{"formula": "SnNi3", "sg": "Pmmn", "xc": "DFT (LDA)", "density of states within about 0.4 eV of the Fermi level [states/eV per atom]": 0.760}
{"formula": "NbSSe", "sg": "P-6m2", "xc": "PBE+rVV10L", "remark": "doubtful", "density of states within about 0.4 eV of the Fermi level [states/eV per atom]": 0.690}
{"formula": "Mg2AuAgZnCd", "sg": "P-6m2", "case": "periodic 1/1 multilayer", "xc": "DFT-PBE", "density of states within about 0.4 eV of the Fermi level [states/eV per atom]": 0.274}
{"formula": "WMo2", "sg": "Fmmm", "xc": "LAK", "density of states within about 0.4 eV of the Fermi level [states/eV per atom]": 0.499}
{"formula": "anti-ThCr2Si2-type La2BiO2", "xc": "DFT-r2SCAN", "remark": "doubtful", "density of states within about 0.4 eV of the Fermi level [states/eV per atom]": 0.156}
{"formula": "metallic silver", "xc": "PW91", "remark": "doubtful", "density of states within about 0.4 eV of the Fermi level [states/eV per atom]": 0.273}
{"formula": "ordered Ta0.5Nb0.5C", "sg": "Pmma", "xc": "LAK", "density of states within about 0.4 eV of the Fermi level [states/eV per atom]": 0.352}
{"formula": "YAgMg", "sg": "P6_3/mmc", "xc": "revTPSS", "density of states within about 0.4 eV of the Fermi level [states/eV per atom]": 0.804}
{"formula": "PdNiSi2", "sg": "Pmn2_1", "xc": "DFT-PBEsol", "density of states within about 0.4 eV of the Fermi level [states/eV per atom]": 0.276}
{"formula": "EuSrAg2As2", "sg": "P-3m1", "xc": "DFT-PBEsol", "density of states within about 0.4 eV of the Fermi level [states/eV per atom]": 0.758, "spin polarisation near the Fermi level [%]": 72.85, "largest spin moment on one atom [μB]": 6.579}
{"formula": "TiCo2Al", "sg": "P4/mmm", "xc": "DFT (LDA)", "density of states within about 0.4 eV of the Fermi level [states/eV per atom]": 0.787, "largest spin moment on one atom [μB]": 0.000, "lab value": "TiCo2Al (Fm-3m): ordered moment = 0.35 μB (for Co)"}
{"formula": "Pb4MnFeSe4Te2", "sg": "P3m1", "case": "periodic 1/1 multilayer", "xc": "WC", "density of states within about 0.4 eV of the Fermi level [states/eV per atom]": 0.384, "spin polarisation near the Fermi level [%]": -52.62, "largest spin moment on one atom [μB]": 4.530}
{"formula": "Mo2Ni2Cu2AlIr", "sg": "Pmmm", "case": "periodic 2/2 multilayer", "xc": "DFT-PBE", "density of states within about 0.4 eV of the Fermi level [states/eV per atom]": 1.032}
{"formula": "Co2Ni2SiGe3", "sg": "Pm", "case": "periodic 1/1 multilayer", "xc": "DFT (LDA)", "density of states within about 0.4 eV of the Fermi level [states/eV per atom]": 0.433}
{"formula": "EuCd2Sb2", "sg": "P-3m1", "xc": "DFT-PBE", "density of states within about 0.4 eV of the Fermi level [states/eV per atom]": 0.578, "spin polarisation near the Fermi level [%]": 76.30, "largest spin moment on one atom [μB]": 6.619}
{"formula": "ZrWSSe3", "sg": "P3m1", "case": "periodic 4/4 multilayer", "xc": "optB88-vdW", "density of states within about 0.4 eV of the Fermi level [states/eV per atom]": 0.201}